DFT results

GGA-PBE predicts that α-disodium molybdate has a calculated E_gap of 4.4 eV. Experimentally, Na2MoO4 (Fd-3m) has an optical gap of 4.57 eV (absorption edge from [F(R)hv]^2 plot, UV-Vis diffuse reflectance).
GGA-PBE gives Cd2STe (P3m1) (remark: doubtful: so small a gap may close between the k-points) a calculated E_gap of 0.1 eV.
revPBE+D3(BJ) gives gallium monoselenide (P-6m2) a calculated E_gap of 0.9 eV. In experiments on GaSe (P-6m2), the band gap is 2.1 eV (layered bulk, photoluminescence).
PBE0@PBE gives AgTaO3 (R-3c) a calculated E_gap of 4.4 eV.
GGA-PBEsol gives the (1 0 0) face of rutile tin(IV) oxide (9.5 Å film) a calculated E_gap of 1.7 eV. When bulk SnO2 (rutile, P42/mnm) is measured, the band gap is 3.7 eV.
PW91 gives GeHfSiO6 (P1) a calculated E_gap of 4.5 eV.
PBE+D3 predicts that a nanosheet of 4H-stannic sulfide (3 layers) has a calculated E_gap of 1.5 eV. As measured, bulk SnS2 (4-layer polytype, P63mc) has a band gap of 2.22 eV (optical absorption).
PW91 predicts that a (111)-cut slab of Fe3Pt (about 9 Å thick, with Cu for the outermost Fe) has a calculated E_gap of 0.0 eV.
GGA-PBEsol predicts that the (1 0 0) face of Br4F2Mg3 (I4/mmm) (11.6 Å film) has a calculated E_gap of 3.4 eV.
GGA-PBEsol predicts that the (1 1 0) face of PdSiTi (F-43m) (8.2 Å film) (remark: doubtful: the gap is so narrow that the bands may be crossed or inverted) has a calculated E_gap of 0.1 eV.
PBEsol+D3(BJ) predicts that a nanosheet of AsI6Sb (R3) (2 layers) has a calculated E_gap of 1.9 eV.
r²SCAN predicts that AlGaInN4Sc (Pm) has a calculated E_gap of 2.4 eV.